ruthenium iridium niobium oxide RuIr$_{2}$NbO$_{8}$ [Cmm2, No. 35]
functional: DFT (PBEsol)
lattice constant a: 6.443 Å
lattice constant b: 6.562 Å
lattice constant c: 6.166 Å
density: 8.998 g/cm³
mean distance to the nearest neighbour: 1.969 Å

calcium tin niobium oxide Ca$_{3}$SnNb$_{2}$O$_{9}$ [P$\bar{3}$m1, No. 164]
functional: DFT (PBEsol)
remark: doubtful
hole mass (harmonic mean over directions): 2.941 m_e

ordered Sc$_{0.5}$Al$_{0.5}$N [R$\bar{3}$m, No. 166], R$\bar{3}$m ordered phase, 38% dissimilar pairs
functional: DFT (PBEsol)
formation energy: -1.66 eV per atom

D03 Fe$_{3}$Ga, keeping the Fe$_{3}$Al lattice
functional: DFT (PBE)
bulk modulus: 170 GPa

columbite-type tin dioxide
functional: DFT (PBE)
bulk modulus: 168 GPa
experiment: bulk modulus 199 GPa (powder, X-ray diffraction in a diamond anvil cell)

calcium mercury arsenide CaHgAs [P6$_{3}$/mmc, No. 194]
functional: DFT (PBEsol)
density: 7.445 g/cm³
mean distance to the nearest neighbour: 2.935 Å
lattice constant a: 4.782 Å
lattice constant c: 7.109 Å
mean distance from the Hg site to its 3 nearest neighbours: 2.761 Å

intermetallic MnPtNi$_{6}$ [P4/mmm, No. 123]
functional: MACE-MPA-0 (machine-learned potential)
bulk modulus: 196 GPa

Al2PAs [R3m], -0.5% uniaxial strain along [1-100]
functional: DFT (PBEsol)
lattice constant a: 3.928 Å
lattice constant c: 19.33 Å
density: 3.072 g/cm³
mean distance to the nearest neighbour: 2.390 Å
shortest distance from P to its first shell of neighbours: 2.371 Å
longest distance from P to its first shell of neighbours: 2.395 Å